{"formula": "Cu-Ir compound Cu2Ir", "sg": "Cmcm", "xc": "r²SCAN", "electron-phonon coupling constant λ": 0.243, "electrons' mean free path at 300 K [nm]": 6.812}
{"formula": "Zr4CN3", "sg": "Amm2", "xc": "r²SCAN", "electron-phonon coupling constant λ": 1.321, "electrons' mean free path at 300 K [nm]": 1.546}
{"formula": "ZrTaMoSi6 (zirconium tantalum molybdenum silicide)", "sg": "P2", "xc": "r²SCAN", "electron-phonon coupling constant λ": 0.405, "electrons' mean free path at 300 K [nm]": 7.581}
{"formula": "Mg-Sc-Ag compound MgScAg2", "sg": "Fm-3m", "xc": "r²SCAN", "electron-phonon coupling constant λ": 0.334, "electrons' mean free path at 300 K [nm]": 7.828}
{"formula": "cubic Laves phase SrPd2", "sg": "Fd-3m", "xc": "GGA-PBEsol", "electron-phonon coupling constant λ": 0.161, "electrons' mean free path at 300 K [nm]": 10.24}
{"formula": "V-W-Ir-Pt compound VWIrPt", "sg": "Pmmm", "xc": "r²SCAN", "electron-phonon coupling constant λ": 0.376, "electrons' mean free path at 300 K [nm]": 9.317}
{"formula": "Mg-Nb-Ag compound Mg2NbAg3", "sg": "P4/mmm", "xc": "GGA-PBEsol", "remark": "doubtful", "electron-phonon coupling constant λ": 0.392}
{"formula": "Ru-Rh compound Ru5Rh3", "sg": "Amm2", "xc": "r²SCAN", "electron-phonon coupling constant λ": 0.465, "electrons' mean free path at 300 K [nm]": 5.952}
{"formula": "ZrWTiN2 (zirconium tungsten titanium nitride)", "sg": "Cc", "xc": "r²SCAN", "remark": "doubtful", "electron-phonon coupling constant λ": 0.295, "electrons' mean free path at 300 K [nm]": 4.893}
{"formula": "V-Al compound V2Al3", "sg": "C2/m", "xc": "r²SCAN", "electron-phonon coupling constant λ": 0.199, "electrons' mean free path at 300 K [nm]": 12.05}
{"formula": "V6C3N2", "sg": "C2/m", "case": "on the lattice of Ti6C3N2", "xc": "GGA-PBEsol", "electron-phonon coupling constant λ": 0.629, "electrons' mean free path at 300 K [nm]": 2.692}
{"formula": "Ir-Li-In compound IrLiIn2", "sg": "Fm-3m", "case": "on the lattice of IrRhIn2", "xc": "GGA-PBEsol", "electron-phonon coupling constant λ": 0.367, "electrons' mean free path at 300 K [nm]": 12.49}
{"formula": "Sr2GaGe (strontium gallium germanide)", "sg": "Amm2", "case": "on the lattice of Ca2GaGe", "xc": "GGA-PBEsol", "remark": "doubtful", "electron-phonon coupling constant λ": 0.334, "electrons' mean free path at 300 K [nm]": 3.557}
{"formula": "Nb3Sb", "sg": "Pm-3n", "case": "+1.2% biaxial strain in the (110) plane", "xc": "GGA-PBEsol", "electron-phonon coupling constant λ": 0.310, "electrons' mean free path at 300 K [nm]": 5.642, "experiment": "unstrained Nb3Sb (Pm-3n): electron–phonon coupling constant = 0.3 (polycrystal, by McMillan's formula, McMillan equation)"}
{"formula": "Ir-Au compound Ir3Au", "sg": "Cmmm", "case": "on the lattice of Pt3Au", "xc": "r²SCAN", "electron-phonon coupling constant λ": 1.045, "electrons' mean free path at 300 K [nm]": 1.818}
{"formula": "V-W compound VW3", "sg": "Fm-3m", "xc": "r²SCAN", "electron-phonon coupling constant λ": 0.179, "electrons' mean free path at 300 K [nm]": 23.46}
{"formula": "V6SiAs", "sg": "Pm-3", "xc": "r²SCAN", "electron-phonon coupling constant λ": 1.463, "electrons' mean free path at 300 K [nm]": 1.651}
{"formula": "W-Cu compound W7Cu", "sg": "C2/m", "case": "on the lattice of W7Ag", "xc": "r²SCAN", "electron-phonon coupling constant λ": 0.303, "electrons' mean free path at 300 K [nm]": 9.900}
{"formula": "Ta-Nb compound Ta3Nb", "sg": "Fm-3m", "xc": "r²SCAN", "electron-phonon coupling constant λ": 1.124, "electrons' mean free path at 300 K [nm]": 3.015}
{"formula": "β-lithium aluminide", "sg": "Fd-3m", "case": "+2.25% biaxial strain in the (110) plane, other dimensions held", "xc": "r²SCAN", "electron-phonon coupling constant λ": 0.250, "electrons' mean free path at 300 K [nm]": 13.28}
{"formula": "CaZn2Ge2 (calcium zinc germanide)", "sg": "C2/m", "xc": "r²SCAN", "remark": "doubtful", "electron-phonon coupling constant λ": 0.178, "electrons' mean free path at 300 K [nm]": 15.34}
{"formula": "VRu3", "sg": "Pm-3m", "xc": "r²SCAN", "electron-phonon coupling constant λ": 0.995, "electrons' mean free path at 300 K [nm]": 3.618}
{"formula": "HfGe", "sg": "Fm-3m", "xc": "GGA-PBEsol", "electron-phonon coupling constant λ": 0.246, "electrons' mean free path at 300 K [nm]": 10.35}
{"formula": "Sc-Rh-Cu-Au compound ScRhCuAu", "sg": "Pmmm", "case": "on the lattice of ScRhPtAu", "xc": "r²SCAN", "electron-phonon coupling constant λ": 0.126, "electrons' mean free path at 300 K [nm]": 28.12}
{"formula": "Mg-Sc-Ta compound MgScTa", "sg": "P3m1", "xc": "r²SCAN", "remark": "doubtful: two programs disagree under PBEsol", "electron-phonon coupling constant λ": 0.452}
{"formula": "BaNi2P4", "sg": "Immm", "xc": "r²SCAN", "electron-phonon coupling constant λ": 0.272, "electrons' mean free path at 300 K [nm]": 11.65}
{"formula": "W-Ru compound WRu3", "sg": "Pm-3m", "xc": "GGA-PBEsol", "electron-phonon coupling constant λ": 0.632, "electrons' mean free path at 300 K [nm]": 7.205}
{"formula": "HfTiSi2 (hafnium titanium silicide)", "sg": "Amm2", "xc": "GGA-PBEsol", "electron-phonon coupling constant λ": 0.148, "electrons' mean free path at 300 K [nm]": 17.47}
{"formula": "Lu2AlSi2", "sg": "Immm", "case": "on the lattice of Hf2AlSi2", "xc": "GGA-PBEsol", "electron-phonon coupling constant λ": 0.280, "electrons' mean free path at 300 K [nm]": 9.955}